First-principles data

With r²SCAN+rVV10, we obtain for Ag2 Al1 Ge1 Sr1 in C2, #5 a calculated bandgap energy of 0.00 eV.

Calculations on Al1 Li1 Se4 Zn2 in I-42m, #121 with HISS yield a calculated bandgap energy of 3.58 eV.

With PET-OMat-S (machine-learned potential), we obtain for Nb3Ni in Pm-3n a bulk elastic modulus of 175 GPa.

With DFT-HSE06, we obtain for Be1 Mg1 Te3 Zn1 in P3m1, #156 a calculated bandgap energy of 2.81 eV.

With PBEsol+D3(BJ), we obtain for aluminium nitride in F-43m, #216 (+3% [001] uniaxial strain) an average volume per atom of 10.5 A^3/atom. As measured, unstrained AlN (P63mc) has a volume of 10.43 Å³/atom (diffraction).

Calculations on Co1 Cr1 Pd2 in P4/mmm, #123 with WC yield a DOS near EF (about ±0.2 eV) of 1.778 states/eV per atom, a mean Fermi speed of 2.199 10⁵ m/s, a degree of spin polarisation around EF of -2.34 % and a maximum spin magnetic moment on a single atom of 2.836 μB.

Calculations on Cu4 Hf1 Mg2 Zr1 in P4/mmm, #123 with DFT-r2SCAN yield an electron-phonon resistivity at 300 K of 16.3 μΩ·cm.

With DFT-PBEsol, we obtain for Nb1 Pd1 Pt1 in I4mm, #107 an average volume per atom of 15.8 A^3/atom.

With HSE12, we obtain for 4H-SiC in P63mc a calculated bandgap energy of 3.48 eV. As measured, SiC (P63mc) has a band gap of 3.26 eV (4H, 300 K).

With DFT-r2SCAN, we obtain for Ge1 La2 Mg1 O6 in R-3, #148 an average volume per atom of 11.7 A^3/atom.

Calculations on gallium(I) iodide in C2/m, #12 with M08-SO (remark: doubtful) yield a calculated bandgap energy of 2.51 eV.

Calculations on Al1 Co2 Mn1 in P4/mmm, #123 with DFT-r2SCAN yield an average volume per atom of 11.4 A^3/atom.